Experimentally, Fe2B (I4/mcm) at ambient pressure has a volume of 9.24 Å³/atom (diffraction).
Task: estimate the r2SCAN meta-GGA result for tetragonal Fe2B [I4/mcm] (at 4 GPa).
Answer: volume 9.0 Å³/atom

Task: estimate the PET-OMat-S (machine-learned potential) result for Hg₂Cd₂SeTe₃ [Amm2].
Answer: volume 35.1 Å³/atom

Q: What does PET-OMat-S (machine-learned potential) give for In₂Au₄SbBi [Fmmm]?
A: The volume is 24.5 Å³/atom.

Task: estimate the vdW-DF3-opt1 result for tantalum titanium molybdenum phosphide (Ta₂TiMoP₄) [P3m1].
Answer: volume 15.2 Å³/atom

Task: estimate the r2SCAN+D3(BJ) result for CSe [Pnma] (pressure: 1.5 GPa).
Answer: volume 22.7 Å³/atom

Experimentally, Al2Cu (I4/mcm) has a volume of 14.96 Å³/atom (diffraction).
Task: estimate the vdW-DF-C09 result for theta-Al₂Cu [I4/mcm].
Answer: volume 14.8 Å³/atom

Q: What does DFT (PBEsol) give for Mg₇S₂Se₃Te₂ [R3m] ((0001)-plane biaxial strain: -1%)?
A: The volume is 26.6 Å³/atom.

Q: What does DFT-LDA give for MgZn₄SSe₄ [R3m]?
A: The volume is 21.9 Å³/atom.

Task: estimate the HSE06 hybrid DFT result for Ti₂BC [Amm2].
Answer: volume 9.7 Å³/atom

As measured, ZnS (P63mc) has a volume of 19.81 Å³/atom (diffraction).
Q: What does PET-OMAD-S+D3(BJ) (machine-learned potential) give for zinc sulfide (ZnS) [P6₂22]?
A: The volume is 16.8 Å³/atom.

Q: What does HSE03 give for intermetallic Cu₂Au₂Ag [C2/c] ((001)-plane biaxial strain: -0.75%)?
A: The volume is 15.4 Å³/atom.

Task: estimate the DFT (PBEsol) result for ordered Mg₀.₇₅Cd₀.₂₅Se [P4̄m2].
Answer: volume 26.6 Å³/atom

Task: estimate the r2SCAN meta-GGA result for barium gold aluminum oxide (Ba₂AuAlO₄) [P4/mmm].
Answer: volume 15.6 Å³/atom

Task: estimate the r2SCAN meta-GGA result for Sn7Ge [Cm] (at 4 GPa).
Answer: volume 31.3 Å³/atom

Q: What does DFT (PBEsol) give for HfZrGa [P63/mmc]?
A: The volume is 19.0 Å³/atom.

In experiments on SrSiN2 (P21/c), the volume is 13.81 Å³/atom (diffraction).
Q: What does MACE-MPA-0 (machine-learned potential) give for SrSiN₂ [Cmce]?
A: The volume is 14.1 Å³/atom.